## Al5 Co2 Rh2 Ru1(010) slab [Cm], 8.2 Å film
r²SCAN results
E$_{surf}$: 2.42 J/m2

## V5Se4 [I4/m], (101) surface, 12.3 Å film
r²SCAN results
remark: doubtful: the cells may differ in a second way, such as a distortion that only some of them made, so their differences needn't come from the stated change
E$_{surf}$: 1.25 J/m2

## tetragonal iron disilicide(001) slab, 10.2 Å film
TM results
work function φ: 5.53 eV
measured: FeSi2 (Cmce): work function 4.7 eV (film, ultraviolet photoelectron spectroscopy)

## Ge2 Se2 Sn1 Te1 [P3m1]
HSE06 results
remark: doubtful: it includes the strain energy of another functional's geometry
formation energy: -0.20 eV/atom

## Ba1 Ge3 Rh1(100) slab [I4mm], 4.5 Å film
r²SCAN results
mean density of states in a window of roughly ±0.2 eV centred on E$_F$: 0.660 states/eV per atom

## Ba1 Cs2 Sn2 Te4 [C2/m]
r²SCAN results
lattice parameter a: 19.64 Å
cell parameter along the b axis: 4.566 Å
length of lattice vector c: 9.799 Å

## Fe1 K3 O9 Ta2 [P-3m1], V$_\text{O}^{0}$ (next to 1 Fe and 1 Ta), 30-atom cell, from the pure elements
HSE06 results
remark: doubtful: it includes the strain energy of another functional's geometry
ΔE$_f$: -0.91 eV

## Ag2 In1 Y3(101) slab [P4/mmm], 10.3 Å film
HSE06 results
mean density of states in a window of roughly ±0.2 eV centred on E$_F$: 0.792 states/eV per atom

## Al3 Au2 Cu1 Hf3 [P-62m]
PET-MAD-S 1.6 (machine-learned potential) results
lowest zone-centre optic mode frequency (negative when imaginary): 89.02 cm^-1

## Ag5 Al1 [Cm], Sn$_\text{Al}$, 1 in 6
r²SCAN results
mean density of states in a window of roughly ±0.4 eV centred on E$_F$: 0.250 states/eV per atom

## Ca4 S1 Sb2 [I-42d], Bi$_\text{Sb}$, 1 in 8
sX-LDA results
calculated max. energy gap near E$_F$: 1.198 eV
calculated energy gap between occupied and unoccupied states: 1.198 eV

## Hf2ZrS2Se4 [C2/m]
r²SCAN+D3(BJ) results
hole conductivity effective mass (directional harmonic mean): 0.402 m_e